Simulation summary

[DFT-LDA] BeZnSeTe [No. 156], -1.5% biaxial strain parallel to (0001): V/N = 20.9 Å³ per atom
[DFT (PBEsol)] TaGa₃ [No. 139]: V/N = 15.4 Å³ per atom [measured: volume 16.05 Å³/atom (diffraction)]
[PET-OMAD-S (machine-learned potential)] B2 ScCd: V/N = 21.1 Å³ per atom
[PET-OMat-S (machine-learned potential)] InGaN2 [P3m1]: V/N = 13.9 Å³ per atom
[DFT (PBEsol)] zinc-blende BeSe [No. 216], uniaxial [110] strain of -2.4%: V/N = 16.6 Å³ per atom
[CHGNet 0.3.0+D3(BJ) (machine-learned potential)] NaCl-type LiI, -0.75% biaxial strain parallel to (001): V/N = 24.7 Å³ per atom [measured: unstrained LiI (Fm-3m): volume 27.00 Å³/atom (diffraction)]
[DFT (PBEsol)] alpha-Sn, at 6 GPa: V/N = 31.3 Å³ per atom [measured: Sn (Fd-3m) at ambient pressure: volume 34.19 Å³/atom (diffraction)]
[DFT (PBE)] zinc-blende AlP [No. 216], -2% biaxial strain parallel to (001): V/N = 20.4 Å³ per atom
[DFT-LDA] B₂NP [No. 115], uniaxial [001] strain of +1%: V/N = 8.5 Å³ per atom
[DFT (PBEsol)] C15 Laves phase BaPd₂: V/N = 20.5 Å³ per atom
[r2SCAN meta-GGA] Mo₃Ag [No. 221]: V/N = 15.7 Å³ per atom
[WC] villiaumite (NaF), +0.5% biaxial strain parallel to (001): V/N = 12.6 Å³ per atom [measured: unstrained NaF (Fm-3m): volume 12.44 Å³/atom (303 K, diffraction)]
[DFT (PBE)] Os [No. 194], at 6 GPa: V/N = 14.1 Å³ per atom [measured: Os (P63/mmc) at ambient pressure: volume 13.99 Å³/atom (diffraction)]
[PBE+D3] CsCl-type LiAg [No. 221]: V/N = 14.9 Å³ per atom [measured: volume 15.90 Å³/atom (diffraction)]
[MS2] antifluorite Rb2S [Fm-3m], +0.8% biaxial strain in the (001) plane: V/N = 39.2 Å³ per atom [measured: unstrained Rb2S (Fm-3m): volume 37.31 Å³/atom (diffraction)]
[CHGNet 0.3.0 (machine-learned potential)] YNi2B2C [I4/mmm]: V/N = 10.9 Å³ per atom
[DFT (PBE)] Pt: V/N = 15.6 Å³ per atom [measured: volume 15.08 Å³/atom (diffraction)]
[DFT (PBEsol)] NbSiAs [No. 129], -1.2% biaxial strain parallel to (001): V/N = 15.6 Å³ per atom [measured: unstrained NbSiAs (P4/nmm): volume 16.04 Å³/atom (diffraction)]
[DFT (PBEsol)] LiZnPS₄ [No. 82]: V/N = 20.8 Å³ per atom [measured: volume 20.96 Å³/atom (diffraction)]
[DFT (PBEsol)] BeZnTe₂ [No. 115]: V/N = 24.9 Å³ per atom
[DFT (PBE)] LiF [Fm-3m], -0.5% biaxial strain in the (111) plane: V/N = 8.5 Å³ per atom [measured: unstrained LiF (Fm-3m): volume 8.17 Å³/atom (diffraction)]
[DFT (PBEsol)] anatase HfO2 [I41/amd]: V/N = 13.8 Å³ per atom [measured: HfO2 (P21/c): volume 11.53 Å³/atom (diffraction)]
[optB88-vdW] kotulskite (PdTe), uniaxial [0001] strain of -3.6%: V/N = 22.5 Å³ per atom [measured: unstrained PdTe (P63/mmc): volume 21.17 Å³/atom (diffraction)]
[RPBE] Cd₂ZnSe₃ [No. 119]: V/N = 28.6 Å³ per atom